Computed values

Crystal; Symmetry; Case; Theory; Remark; Result; experiment
Au₂AgPt; No. 10; -; DFT (PBE); -; density of states within about 0.4 eV of the Fermi energy 0.379 states/eV per atom; -
BiSbSe3; R3m; -1% uniaxial strain along [11-20]; PBE+D3(BJ); -; mean atomic volume 27 Å³ per atom; -
CSi₃; No. 156; +2.4% strain along [0001], no Poisson relaxation; GFN1-xTB (tight binding); -; "density of states within about 0.2 eV of the Fermi energy 0.066 states/eV per atom; elastic strain energy 8.007 meV atom⁻¹; uniaxial stress σ (positive in tension) 6.374 GPa"; -
YbMg₄Ca; No. 187; -; PET-OMat-S (machine-learned potential); -; bulk modulus B 35 GPa; -
NiTi₃Si₄; No. 6; +1.5% uniaxial deformation along [001]; MACE-MPA-0 (machine-learned potential); -; "elastic strain energy 0.843 meV atom⁻¹; uniaxial stress σ (positive in tension) 1.309 GPa"; -
HfO2; P42/nmc; -; DFT (PBE); doubtful: it includes the strain energy of another functional's geometry; E − E_fluorite -35.55 meV atom⁻¹; -
AlGa₅N₆; No. 156; +1% strain along [11-20], no Poisson relaxation; MACE-MPA-0 (machine-learned potential); -; "elastic strain energy 1.111 meV atom⁻¹; uniaxial stress σ (positive in tension) 3.082 GPa"; -
WNbS₄; No. 8; +2% (100) biaxial strain; PBE+D3(BJ); -; "density of states within about 0.2 eV of the Fermi energy 0.431 states/eV per atom; elastic strain energy 11.07 meV atom⁻¹; half-trace of the in-plane stress tensor (compression negative) 5.053 GPa"; -
ordered CuCl₀.₂₅I₀.₇₅; No. 8; -; GLLB-SC; -; directionally averaged hole effective mass (harmonic mean) 0.507 m0; -
tetragonal BaTiO3; P4mm; -; vdW-DF; -; mean atomic volume 14 Å³ per atom; volume = 12.81 Å³/atom (298 K, diffraction)
arsenic(III) oxide (As₂O₃); No. 56; -; PBE+D3(BJ); doubtful: it includes the strain energy of another functional's geometry; formation energy from the elements -1.1 eV per atom; As2O3 (monoclinic, P21/c): formation enthalpy = -1.36 eV/atom (298 K)
Li7TaS6; R3; -; DFT-LDA; -; "theoretical density 3.098 g/cm³; average nearest-neighbor distance 2.353 Å; a 6.713 Å; c-axis length 17.39 Å; mean first-shell distance at the S site 2.401 Å"; -
ZnSnCdO₃; No. 99; lattice parameters set to MgSnZnO₃ values; rev-vdW-DF2; -; "average nearest-neighbor distance 2.127 Å; Cd-site bond length averaged over the 4 nearest neighbours 2.242 Å"; -
beta-TaNO; -; -; HSE06@PBE; -; theoretical Eg 3.3 eV; band gap = 2.4 eV (powder, metal-loaded photocatalyst)
2H-gallium antimonide; -; -; DFT (PBEsol); without LO-TO splitting; ω_max(Γ) 223 1/cm; GaSb (F-43m): highest zone-centre phonon = 226 cm⁻¹ (by Raman scattering, on a bulk sample)
platinum monogermanide (PtGe); No. 119; -; PBEsol+SOC; -; density of states within about 0.2 eV of the Fermi energy 0.486 states/eV per atom; -